Simulation summary

Formula; Symmetry; System; lab value; Method; Remark; Result
NbSe2; P63/mmc; sheet, 1 layer; NbSe2 (P63/mmc): work function 5.9 eV; vdW-DF-cx; -; work function Φ 5.63 eV
SrCaH4; -; (010) surface slab, film thickness ~14 Å, plane indexed on the ordered lattice, F replacing the outermost H atoms; -; HSE06; -; calculated lowest direct bandgap 3.462 eV
W4GaS8; F-43m; (001) surface, 14.7 Å film; -; PW91; -; work function Φ 4.70 eV
Fe3Sn (0001); P63/mmc, No. 194; 6.4 Å thick film; -; r2SCAN; -; largest on-site spin moment 2.754 μB
Na3LiAgCl3Br2 (100); Imm2, No. 44; 7.9 Å thick film; -; r2SCAN+rVV10; -; surface energy per unit area 0.42 J m⁻²
InP; -; -; formation enthalpy -88.7 kJ/mol, or -0.46 eV/atom (298 K); PBE+D4; doubtful: it includes the strain energy of another functional's geometry; heat of formation -0.23 eV per atom
HfZrSn2S4Se4; P3m1; -; -; rev-vdW-DF2; -; "unit cell dimension a 3.742 angstrom; c 24.27 angstrom"
WMoTe4; Cm, No. 8; 2D form, 1 monolayer; -; PBE+D3(BJ); -; ionisation energy 4.74 eV
MoSiC2; P63mc, No. 186; -; -; MACE-MPA-0 (machine-learned potential); -; mean atomic volume 11.6 Å3/atom
MoPb2 (0001); P6422, No. 181; 10.1 Å thick film; -; PBEsol; -; surface energy per unit area 0.16 J m⁻²
TiGe2O6; C2; (001) surface, 5.8 Å film; -; LDA; -; electron affinity χ 4.60 eV
SnGeSi6O16; C2/m; -; -; LDA; -; "hole effective mass (harmonic mean over directions) 1.250 mₑ; mixing energy relative to SnSi3O8 and GeSi3O8 in the C2/m structure 12.73 meV/atom"
CoFe; Pm-3m; (110) surface, 7.7 Å film; -; PBEsol; doubtful: the cells may differ in a second way, such as a distortion that only some of them made, so their differences needn't come from the stated change; surface energy per unit area 2.16 J m⁻²
Ga5P3As2; I-4m2; (100) surface, 7.9 Å film; -; PBE; -; ionisation energy 5.14 eV
BAlAsSb (11-20); P3m1, No. 156; 5.6 Å thick film; -; PBEsol; -; electron affinity χ 4.06 eV
WMo2S6; Cm, No. 8; 2D form, 1 monolayer; -; PBE+D3(BJ); -; electron affinity χ 4.06 eV
SrCu2O2; I41/amd, No. 141; -; -; SevenNet-l3i5 (machine-learned potential); -; heat of formation -1.39 eV per atom
SnSi3Ge4; P-43m; neutral Sn vacancy, 32-atom cell, from the pure elements; -; PBEsol; -; formation energy 2.53 eV
ZnO; Imm2, No. 44; N(O) center, 25% N doping, -4.5% biaxial strain in the (110) plane; -; mBJ; doubtful; net spin magnetisation per cell 1 μB
HfSTe; -; Vac(S)^× center in a sheet, supercell size: 36 atoms; -; PBE; doubtful; work function Φ 4.65 eV
In2SeS; P63mc, No. 186; -; -; PBE+D3(BJ); -; mean atomic volume 27.9 Å3/atom
GaAl2N3; Imm2; (010) surface, 14.1 Å film; -; PBEsol; -; electron affinity χ 3.37 eV
NaCl-type ScSb (001); -; 17.7 Å thick film; -; RPBE; -; density of states within about 0.2 eV of the Fermi energy 0.155 states/eV per atom
HfW2CrN2; P4mm; -; -; LDA; -; heat of formation -0.90 eV per atom
GaP (110); -; 13.5 Å thick film; electron affinity 3.45 eV (single crystal, (110) face, cleaved surface, approximate preliminary value, photoemission); HSE06@PBE; -; electron affinity χ 4.14 eV
HfSSe; Cm, No. 8; 2D form, 1 monolayer; -; PBE+D3(BJ); -; cleavage energy 0.40 J m⁻²
HfZr2N3; Pmmn, No. 59; -; -; MACE-MPA-0 (machine-learned potential); -; heat of formation -1.77 eV per atom
AlN; Fm-3m; -; AlN (P63mc): longitudinal speed of sound 10.45 km/s (ceramic, sintered, 1-2% porosity, typical value), transverse speed of sound 6.27 km/s (ceramic, hot pressed, 1% porosity), Debye temperature 1000 K (calorimetric, Debye fit to Cp over wide temperature range); PET-OMAD-S (machine-learned potential); -; "vL (polycrystal) 11.55 km/s; transverse wave speed cT in a polycrystalline solid 7.354 km/s; Debye characteristic temperature from elastic data 1190 K"
TaW7N8; Pm, No. 6; Ti(W) center (site 1 of 7), 1-in-14 replacement; -; PET-OMAD-S (machine-learned potential); -; substitutional energy -4.08 eV
InVSe4; Pmn21, No. 31; 2D form, 1 monolayer; -; vdW-DF-C09; -; density of states within about 0.2 eV of the Fermi energy 0.393 states/eV per atom
GeSi3 (11-20); P3m1, No. 156; H-terminated 7.7 Å slab; -; PBEsol; -; ionisation energy 4.82 eV
rhombohedral MoS2; -; -; a = 3.16, c = 18.45 Å (molybdenite-3R), density 5.0098 g/cm³ (3R, single crystal); PBE+D3(BJ); -; "unit cell dimension a 3.152 angstrom; c 17.96 angstrom; theoretical density 5.161 g/cm^3; average nearest-neighbor distance 2.399 angstrom; average interlayer distance d 5.987 angstrom"